DFT results

r2SCAN predicts that HfO2 (C2/m) (remark: doubtful: two programs disagree under PBEsol) has a bulk elastic modulus of 191 GPa. When HfO2 (PbCl2 type, Pnma) is measured, the bulk modulus is 340 GPa. r2SCAN+D3(BJ)-ATM predicts that CdF6RbY (P312, #149) (remark: doubtful) has a directional harmonic mean hole mass ⟨1/mh*⟩⁻¹ of 8.474 m_e. vdW-DF-cx gives AgCu2PSe4 (I-42m, #121) an enthalpy of formation of 0.01 eV/atom. PBEsol predicts that Al3AsPSb (Cm, #8) (remark: doubtful) has a static k value of 12.1. r2SCAN predicts that CoIn2 (P4/mmm, #123) has a lowest optical phonon frequency at Γ (imaginary shown as negative) of 80.73 1/cm. HISS predicts that NbRh5 (Cmmm) (-1.2% biaxial strain in the (001) plane) has a computed energy gap of 0.00 eV. PBEsol gives Cl6CsRb2Tl (R3, #146) (remark: without LO-TO splitting) a top zone-centre optical mode of 242 1/cm. PET-OMAD-S (machine-learned potential) predicts that Ti4Pt4In2BiSb (I-4) (+3% uniaxial strain along [110]) has an energy relative to the unstrained structure of 8.464 meV/atom and an applied uniaxial stress (σ > 0 for tension) of 4.705 GPa. r2SCAN predicts that C4HfSiTi2 (P3m1, #156) (+1.6% biaxial strain in the (0001) plane) has a lowest optical phonon frequency at Γ (imaginary shown as negative) of 85.22 1/cm. r2SCAN gives Br4OTlW (C2/m, #12) a DOS within ~0.2 eV of EF of 0.863 states/eV per atom. r2SCAN predicts that CSn7 (Pmm2, #25) has a calculated density of 5.912 g/cm^3, an average distance from each atom to its closest neighbor of 2.530 Å, a cell parameter a of 4.345 Å, a unit-cell parameter b of 8.801 Å, a cell length c of 6.192 Å and an avg. 1NN shell distance (Sn site) of 2.727 Å. r2SCAN predicts that Al3AsGaP3 (Pmm2, #25) has a computed energy gap of 1.74 eV. OFR2 gives ordered CaS0.5Se0.5 (P4/mmm, #123) an average volume per atom of 23.9 Å³/atom. LDA predicts that Ca2O6WZn (I4/m, #87) has a directional harmonic mean hole mass ⟨1/mh*⟩⁻¹ of 0.702 m_e. r2SCAN gives N3TaTiV (P3, #143) a DOS within ~0.4 eV of EF of 0.284 states/eV per atom. LDA predicts that tetragonal OPd (+3% uniaxial strain along [001]) has an energy relative to the unstrained structure of 6.366 meV/atom and an applied uniaxial stress (σ > 0 for tension) of 5.753 GPa. vdW-DF2 predicts that Cu3Pt (I4/mmm, #139) has a DOS within ~0.2 eV of EF of 0.317 states/eV per atom and a ΔE relative to Pm-3m of 3.10 meV/atom. r2SCAN predicts that BaMg5P4 (P-3m1, #164) has an enthalpy of formation of -0.95 eV/atom. r2SCAN gives BiCl6CsCu2 (R-3, #148) (at 1 GPa) an average volume per atom of 31.6 Å³/atom. HSE06 predicts that ordered Sc0.75Al0.25N (C2/m, #12) (+1.5% biaxial strain in the (001) plane, other dimensions held) has a computed lowest direct band-gap energy E_dir of 2.331 eV. HSE06 predicts that AtCa2O6Rb (R-3, #148) has an electron band mass of 0.69 m_e. WC gives CuAu-ordered InGaP2 (P-4m2) (1 + 1 superlattice) a computed energy gap of 0.80 eV. In experiments on InGaP2 (phase not stated), the band gap is 1.83 eV (p-type layer in tandem cell). r2SCAN predicts that Al2Ga2InP5 (Cm, #8) has a directional harmonic mean hole mass ⟨1/mh*⟩⁻¹ of 0.435 m_e. mTASK predicts that Co2GeTi (Fm-3m, #225) (+2% biaxial strain in the (110) plane) (remark: doubtful) has a magnetic moment per atom of 0.50 μ_B/atom. Experiment gives unstrained Co2GeTi (L2_1 Heusler, Fm-3m) a saturation moment per atom of 0.485 μB (5 K, SQUID magnetometry).